Simulation summary

- Ir1 Zr1 (space group Pm3̄m, #221): BEEF-vdW net magnetic moment 0.0 μB per atom
- AlB2-type UB₂: PBEsol net magnetic moment 0.0 μB per atom
- rocksalt TmTe (space group Fm3̄m, #225), valence configuration includes 4f: r2SCAN0 (remark: in its own antiferromagnetic order) net magnetic moment 0.0 μB per atom
- L12 FePt₃: PBE0 net magnetic moment 1.4 μB per atom [measured: Fe0.25Pt0.75 (alloy, Fm-3m): saturation moment per atom = 0.94 μB (4.2 K, magnetization)]
- cubanite (CuFe₂S₃): r2SCAN0 (remark: in its own antiferromagnetic order) net magnetic moment 0.0 μB per atom
- full-Heusler Co₂TiGa: revPBE net magnetic moment 0.3 μB per atom [measured: saturation moment per atom = 0.205 μB (L2_1)]
- Lu1 Mn1 O3 (space group P6₃cm, #185): SCAN (remark: in its own antiferromagnetic order) net magnetic moment 0.0 μB per atom
- C15 HfCo2 (space group Fd-3m): BEEF-vdW net magnetic moment 0.5 μB per atom
- Ba2 O6 Ta1 Yb1 (space group Fm3̄m, #225): B3LYP net magnetic moment 0.1 μB per atom
- rutile CrO₂: RPBE net magnetic moment 0.7 μB per atom [measured: saturation moment per atom = 0.69 μB (low-temperature saturation value)]
- α-MnS (space group Fm-3m): r2SCAN+rVV10 (remark: in its own antiferromagnetic order) net magnetic moment 0.0 μB per atom
- K1 S4 Si1 Yb1 (space group P2₁, #4): RPBE (remark: in its own antiferromagnetic order) net magnetic moment 0.0 μB per atom
- pyrite-type NiSe2 (space group Pa-3): r2SCAN+D3 (remark: in its own antiferromagnetic order) net magnetic moment 0.0 μB per atom
- Al1 Sc2 (space group P6₃/mmc, #194): MS2 net magnetic moment 0.1 μB per atom
- ilmenite NiTiO₃ (space group R3̄, #148): vdW-DF2 (remark: in its own antiferromagnetic order) net magnetic moment 0.0 μB per atom [measured: saturation moment per atom = 0.446 μB (in a saturating field, 1.5 K, pulsed-field magnetisation)]
- hexagonal Laves phase ScFe₂ (space group P6₃/mmc, #194): r2SCAN0 net magnetic moment 1.3 μB per atom [measured: net moment = 0.773 μB/atom (at 4 K, from magnetisation isotherms, on a powder)]
- B4 Mn1 (space group P2₁/c, #14): r2SCAN+D4 (remark: in its own antiferromagnetic order) net magnetic moment 0.0 μB per atom